Calculations on SrRhIr [Imma] with r2SCAN yield a ρ_calc of 11.16 g/cm³, an E_coh per atom of 5.10 eV/atom and a total DOS at the Fermi energy of 0.93 per eV per atom.

Calculations on hexagonal tungsten bronze W3RbO9 [P6/mmm, no. 191] with r2SCAN yield a net magnetization of 0.0 μB/atom.

Calculations on CaAg2 [Imma] with r2SCAN yield a mean atomic volume of 23 Å^3/atom. Experimentally, it has a volume of 23.05 Å³/atom (diffraction).

Calculations on LiTbMnN2 [P3m1] with r2SCAN (remark: 4f moments left out) yield a net magnetization of 0.0 μB/atom.

With r2SCAN+rVV10, we obtain for BaTe2Br [Cmcm] a ρ_calc of 5.79 g/cm³, an E_hull (compound itself excluded from the hull) of 47 meV per atom, an E_coh per atom of 3.63 eV/atom and a total DOS at the Fermi energy of 0.17 per eV per atom.

Calculations on BiThO2(IO4) [Pc] with r2SCAN+D4 yield a mean atomic volume of 15 Å^3/atom.

With r2SCAN+rVV10, we obtain for CsMgAuTe2 [I-4m2] a mean atomic volume of 32 Å^3/atom.

With PBEsol, we obtain for Sn2Ag2K [I4/mmm, no. 139] (wavelength: 633, thickness: 10) an a* (+ red, − green) of 2, a b* value of -12, a chroma in the L*a*b* color space of 12, a solar absorptance αs (flat surface) of 42 %, a light transmittance τv of a layer of thickness 10 nm under daylight illumination of 29 % and a width of the hyperbolic energy window of 0.16 eV.

With r2SCAN, we obtain for Pd2LiH [P-3m1, no. 164] (wavelength: 633, thickness: 10) a chroma in the L*a*b* color space of 3, a solar absorptance αs (flat surface) of 38 %, a light transmittance τv of a layer of thickness 10 nm under daylight illumination of 38 %, a width of the hyperbolic energy window of 0.00 eV and a reflectivity difference ΔR between polarisations at λ = 633 nm of 11 points.

Calculations on Ag2MnHfSe4 [Pm] with r2SCAN+rVV10 yield a ρ_calc of 7.02 g/cm³, an E_hull (compound itself excluded from the hull) of 74 meV per atom and an E_coh per atom of 4.20 eV/atom.

Calculations on silver rhodanide [C2/m, no. 12] with r2SCAN+D4 yield a total (electronic + ionic) dielectric constant of 7.

With r2SCAN+rVV10, we obtain for BaHSI [R3m] a calculated energy gap of 4.3 eV.

Calculations on Li3SbTe8 [I4/mmm, no. 139] with r2SCAN+rVV10, for the best-conducting or the mean polarisation yield an energy of the first plasmon for the polarisation of highest conductivity or averaged over polarisations of 3.89 eV.

Calculations on AlYC [Cmcm, no. 63] with r2SCAN+rVV10 yield a ΔEf of -0.3 eV/atom.

Calculations on PtCa2SiI [R3m, no. 160] with r2SCAN yield a ρ_calc of 5.44 g/cm³, an E_hull (compound itself excluded from the hull) of -51 meV per atom, an E_coh per atom of 4.46 eV/atom and a total DOS at the Fermi energy of 0.37 per eV per atom.

With r2SCAN+rVV10, we obtain for AlGaK2Te4 [I-42m, no. 121] a pressure coefficient of the mean refractive index of 51.80 10⁻³ per GPa, a maximum stress-optic coefficient of 39.54 per TPa, a maximum M2 (longitudinal acoustic mode) of 86.45 10⁻¹⁵ s³/kg and a maximum n⁷p²/(ρv) for Brillouin scattering of 1683 10⁻⁹ m² s/kg.

Calculations on ReCs2I6 [Fm-3m, no. 225] with r2SCAN+rVV10 yield a ρ_calc of 5.44 g/cm³, an E_hull (compound itself excluded from the hull) of -49 meV per atom and an E_coh per atom of 2.93 eV/atom.

Calculations on GaNb3C2 [R3m, no. 160] with phonons alone in PBEsol, at 300 K yield a 300 K mean free path of conduction electrons of 6.1 nm.

With r2SCAN, we obtain for Sc2GeSi2 [Pmmn, no. 59] a solar absorptance αs (flat surface) of 42 %, a LSPR quality factor −ε′/ε″ (λ = 633 nm) of 0.00, a 633 nm reflectivity of 51 %, a light transmittance τv of a layer of thickness 10 nm under daylight illumination of 24 %, a reflectivity difference ΔR between polarisations at λ = 633 nm of 11 points and a mean imaginary relative permittivity ε″ due to interband transitions in the 800–2500 nm range of 36.5.

With r2SCAN+rVV10, we obtain for CuGaTe2 [P-4m2] a calculated Eg^dir of 0.24 eV. In experiments on CuGaTe2 (chalcopyrite, I-42d), the band gap is 1.23 eV.

With HSE06, we obtain for NaVO2F2 [P21] a calculated Eg^dir of 4.45 eV.

Calculations on Bi5TiLa3 [P6_3/mcm, no. 193] with r2SCAN+rVV10 yield a mean atomic volume of 30 Å^3/atom. In the lab, it shows a volume of 29.26 Å³/atom (293 K, diffraction).

Calculations on LiRbI2 [Pna2_1, no. 33] with DD-r2SCANH with spin-orbit coupling yield a calculated energy gap of 6.0 eV.

Calculations on chromic fluoride [R-3c, no. 167] with r2SCAN+U yield a calculated Eg^dir of 3.56 eV.